First-principles data

Task: estimate the r²SCAN result for ordered LaZr0.5Ti0.5O2N (space group P21).
Answer: atomic volume 13.3 Å^3/atom

Task: estimate the HSE06 result for KCu2VO4 (space group Pmn21).
Answer: atomic volume 18.4 Å^3/atom

Q: What does r²SCAN give for NaAuO2 (space group Cmcm)?
A: The atomic volume is 13.3 Å^3/atom.

Task: estimate the r²SCAN result for PbMoO4 (space group P21/c).
Answer: atomic volume 13.9 Å^3/atom
Experimentally, PbMoO4 (I41/a) has a volume of 14.90 Å³/atom (diffraction).

Task: estimate the r²SCAN result for Cs8Sb (space group I4/m).
Answer: atomic volume 100.5 Å^3/atom

Q: What does r2SCANh give for Sr3Ga2As4 (space group C2/c)?
A: The atomic volume is 27.0 Å^3/atom.

Task: estimate the r2SCANh result for Ti3O3F6·H2O (space group Cmm2).
Answer: atomic volume 12.3 Å^3/atom

Task: estimate the HSEsol result for CsLuHgTe3 (space group Cmcm).
Answer: atomic volume 35.7 Å^3/atom

Q: What does r2SCAN+rVV10 give for Y2RhTa3O6F12 (space group P-3)?
A: The atomic volume is 14.4 Å^3/atom.

Task: estimate the r²SCAN result for orthorhombic β-LiAlO2.
Answer: atomic volume 10.1 Å^3/atom
Experimentally, LiAlO2 (P41212) has a volume of 10.52 Å³/atom (diffraction).

Q: What does r2SCAN+rVV10 give for Hg3Se2S (space group C2)?
A: The atomic volume is 25.4 Å^3/atom.

Q: What does r²SCAN give for ThScGe2 (space group Pmmn)?
A: The atomic volume is 22.7 Å^3/atom.

Task: estimate the r2SCAN+rVV10 result for ScAgCd (space group I4mm).
Answer: atomic volume 19.5 Å^3/atom

Task: estimate the r²SCAN result for LaBiHf2O7 (space group P43).
Answer: atomic volume 14.3 Å^3/atom

Task: estimate the r²SCAN result for CaOs4B4 (space group P42/n).
Answer: atomic volume 12.6 Å^3/atom

Q: What does r2SCAN+rVV10 give for KSbS2 (space group C2/c)?
A: The atomic volume is 28.6 Å^3/atom.

Task: estimate the HSE06 result for Zn2GaPN4 (space group Pmn21).
Answer: atomic volume 10.6 Å^3/atom

Task: estimate the r2SCAN+U result for Na4Cu2TiGeO8 (space group P-1).
Answer: atomic volume 10.4 Å^3/atom

Task: estimate the r²SCAN result for Sc4TiNb4N2 (space group I4/mmm).
Answer: atomic volume 16.5 Å^3/atom

Q: What does r2SCAN+U give for LiNiO2 (space group P21/c)?
A: The atomic volume is 8.3 Å^3/atom.

Task: estimate the r²SCAN result for Mg4Ni6Ge2AsO16 (space group C2/m).
Answer: atomic volume 9.9 Å^3/atom

Task: estimate the r²SCAN result for Ba2CaAgHf3TaO12 (space group P1).
Answer: atomic volume 13.6 Å^3/atom

Q: What does PBEsol give for ThNi2Si2 (space group I4/mmm)?
A: The atomic volume is 15.5 Å^3/atom.
Experiment gives ThNi2Si2 (I4/mmm) a volume of 15.87 Å³/atom (diffraction).

Q: What does r²SCAN give for PbSc3Te6 (space group R-3)?
A: The atomic volume is 32.1 Å^3/atom.